First-principles data

In the lab, CdTe (F-43m) shows a volume of 34.01 Å³/atom (diffraction). According to Stillinger-Weber (force field), hexagonal CdTe has a volume per atom of 34.0 Å^3/atom.

At the GGA-PBEsol level, Ag<sub>5</sub>In<sub>3</sub>Sb<sub>4</sub> [Pmm2] shows a volume per atom of 22.7 Å^3/atom.

At the PET-OMat-S (machine-learned potential) level, AlGaAs<sub>2</sub> [Pmn2<sub>1</sub>] shows a volume per atom of 23.7 Å^3/atom.

At the GGA-PBEsol level, CaSnPbCl<sub>6</sub> [P312] shows a volume per atom of 29.2 Å^3/atom.

At the LDA level, Zn<sub>4</sub>ZrP<sub>2</sub>As<sub>2</sub> [P4/mmm] shows a volume per atom of 18.6 Å^3/atom.

At the r²SCAN+rVV10 level, AlBNAs [R3m] (at 1 GPa) shows a volume per atom of 12.6 Å^3/atom.

At the GGA-PBEsol level, RbRu<sub>2</sub>O<sub>6</sub> [Fd-3m] shows a volume per atom of 14.0 Å^3/atom.

In experiments on Cs2SnI6 (Fm-3m), the volume is 43.67 Å³/atom (293 K, diffraction). At the GGA-PBEsol level, Cs<sub>2</sub>SnI<sub>6</sub> double perovskite shows a volume per atom of 42.8 Å^3/atom.

At the GGA-PBEsol level, In<sub>2</sub>S<sub>2</sub>Se [Cc] (under biaxial strain of -3% in the (001) plane) shows a volume per atom of 22.3 Å^3/atom.

At the GGA-PBE level, MgZnTe<sub>2</sub> [R3m] shows a volume per atom of 32.0 Å^3/atom.

At the PET-OMat-S (machine-learned potential) level, RuIr [C2/m] shows a volume per atom of 14.1 Å^3/atom.

According to SevenNet-l3i5 (machine-learned potential), ScAl3B2N6 [P3m1] (at 16 GPa) has a volume per atom of 9.1 Å^3/atom.

At the GGA-PBE level, Cu<sub>2</sub>GeO<sub>2</sub> [C2/c] shows a volume per atom of 13.4 Å^3/atom.

In the lab, unstrained AlNi (Pm-3m) shows a volume of 11.96 Å³/atom (diffraction). According to GGA-PBEsol, B2 AlNi [Pm-3m] (under biaxial strain of +3% in the (111) plane) has a volume per atom of 12.3 Å^3/atom.

According to SevenNet-l3i5 (machine-learned potential), Nb<sub>2</sub>TaN<sub>3</sub> [P-6m2] has a volume per atom of 10.9 Å^3/atom.

At the SevenNet-0 (machine-learned potential) level, Sn<sub>3</sub>Ge<sub>4</sub>C [P3m1] (under biaxial strain of -0.75% in the (10-10) plane) shows a volume per atom of 23.9 Å^3/atom.